* cubic Y12Co6Si [Im-3]: DFT (r2SCAN) calculated band gap 0.00 eV
* tetragonal Co2Al3 (001) surface [I4/mmm]: DFT (r2SCAN) adsorption energy of H by r2SCAN -0.55 eV, adsorption energy of Cl by r2SCAN -2.18 eV, adsorption energy of H less that of Cl by r2SCAN 1.63 eV
* rhombohedral Ta7Co6 [R-3m]: DFT (r2SCAN) calculated band gap 0.00 eV
* Dy4Ni3Ge [Pmm2]: DFT (r2SCAN) density 9.10 g/cm³, energy above competing phases 39 meV/atom, states at Fermi level 0.68 per eV per atom
* monoclinic Ni2Ru [C2/m]: DFT (r2SCAN) calculated band gap 0.00 eV
* monoclinic Rb2GeS3 [C2/m]: HSE06+D3 volume 29.0 Å³/atom; vs observed: volume 30.40 Å³/atom (296 K, diffraction)
* hexagonal Ti2Fe3Ge [P63/mmc]: DFT (r2SCAN) mean energy of a set of vacancies 2.48 eV
* trigonal Li18AuTa17O36 [P3m1]: DFT (r2SCAN) net moment 0.00 μB/atom
* chalcopyrite silver indium sulfide: hybrid DFT (HSE06) calculated least direct gap 1.52 eV, calculated band gap with spin-orbit coupling 1.51 eV, density 4.80 g/cm³, energy above competing phases -63 meV/atom; vs observed: band gap 1.87 eV (tetragonal chalcopyrite), band gap 1.87 eV (chalcopyrite, 300 K), density 5 g/cm³ (chalcopyrite, X-ray)
* CaSnTeO6 [P312]: hybrid DFT (HSE06) volume 13.5 Å³/atom
* monoclinic Cu2CdGeSeS3 [Cm], arsenic at an interstitial site (As_{i}): r2SCAN, against HSE06's band edges defect's donor level, below the conduction-band bottom 0.59 eV, defect's acceptor level, above the valence-band top 1.16 eV, defect's deepest level, from the nearer band edge 0.59 eV
* tetragonal BeCdGe2P4 (102) surface [I-42m]: DFT (r2SCAN) ionization energy 5.50 eV
* La24HfTi11O60 [Pm]: hybrid DFT (HSE06) calculated band gap 5.14 eV
* trigonal BiInTeO6 [P321]: DFT (r2SCAN) shear modulus 50 GPa, Young's modulus 133 GPa
* rhombohedral KNbO3 [R3m]: G₀W₀@r2SCAN (with r2SCAN's spin-orbit coupling added) calculated least direct gap by G0W0 with spin-orbit coupling 4.85 eV, calculated excess of the least direct gap over the band gap by G0W0 with spin-orbit coupling 0.93 eV
* arsenopyrite-type FeAsSe: r2SCANh calculated least direct gap 1.33 eV, calculated band gap with spin-orbit coupling 1.18 eV, density 7.49 g/cm³, energy above competing phases 272 meV/atom; vs observed: band gap 0.6 eV (Arrhenius slope of resistivity), band gap 0.6 eV (arsenopyrite type, ceramic, thermal gap, from resistivity at 600-900 K, resistivity vs temperature), density 7.24 g/cm³ (arsenopyrite type, 298 K, X-ray density)
* tetragonal Y3Ge2 (211) surface [P4/mbm]: DFT (r2SCAN) surface energy 1.15 J/m2
* GdAuIn [P-62m], (11-21) surface: DFT (r2SCAN) surface energy 1.05 J/m2
* hexagonal Ti4Al3C6 [P63/mmc]: r2SCANh volume 10.5 Å³/atom
* KCa7(O2)8 [P1], (01-1) surface: DFT (r2SCAN) surface energy 0.59 J/m2
* La2Te5 [Cmcm]: r2SCAN+D4 elongation of the equilibrium shape 1.03, flatness of the equilibrium shape 3.54, share of the equilibrium shape on its main form of face 62 %, mean surface energy of the equilibrium shape 0.29 J/m², formation energy of a 5 nm particle -1.318 eV per atom, sphericity of the equilibrium shape 0.69
* CaGeN [P4/nmm]: r2SCAN+rVV10 net moment 0.00 μB/atom
* monoclinic AuGa3(NO2)4(NO3)16 (20-1) surface [C2]: r2SCAN+rVV10 surface energy 0.19 J/m2
* trigonal GST-147, magnesium at an interstitial site (Mg_{i}): the study of a defect (r2SCAN+rVV10, against HSE06's band edges) defect's formation energy in mid-gap, under the growth that favours it 1.44 eV, interstitial's formation energy in mid-gap, from its element -0.47 eV
* tetragonal Ag2HgGeSe4 [I-42m]: r2SCAN+rVV10 energy of the cheapest swap of two unlike atoms 0.08 eV
* cubic boron arsenide (110) surface: the study of adsorption in HSE06+D4 (starting from r2SCAN's structures) adsorption energy of O by HSE06+D4 -0.05 eV, adsorption energy of S by HSE06+D4 -0.69 eV, adsorption energy of O less that of S by HSE06+D4 0.638 eV
* orthorhombic La2NiRh (001) surface [Amm2]: RPA, on RPBE's structures adsorption energy of CO in the RPA -1.45 eV
* monoclinic Hg5Br2 (20-1) surface [C2/c]: band alignment (HSE06, as a correction to r2SCAN+rVV10) margin for making hydrogen at pH 7 by HSE06 -0.29 eV, margin for making oxygen at pH 7 by HSE06 0.04 eV, limiting margin for splitting neutral water by HSE06 at the most stable face -0.29 eV
* β-LaSc3(BO3)4 [R32]: hybrid DFT (HSE06) static permittivity 13.9
* In2Ti5N3 [R-3m], (01-12) surface: DFT-PBEsol surface energy 1.67 J/m2
* MgZnSnO4 [Imma]: the study of doping limits (r2SCAN, against HSE06's band edges) n-type doping limit below the conduction-band bottom -0.29 eV, p-type doping limit above the valence-band top 1.77 eV, lower doping limit -0.29 eV
* monoclinic LaIn3I6 [P21/c], neutral iodine vacancy defect (Vac_{I}): r2SCAN+rVV10 change of the net moment by a vacancy 1 μB